With DFT (PBEsol), we obtain for RuPt2AgCu4 (R-3m) a mean atomic volume of 13.2 Å^3/atom.
Calculations on C4H5N3O2 (P1) with HSE06+D3 yield a mean atomic volume of 9.6 Å^3/atom. In experiments on it, the volume is 9.69 Å³/atom (105 K, diffraction).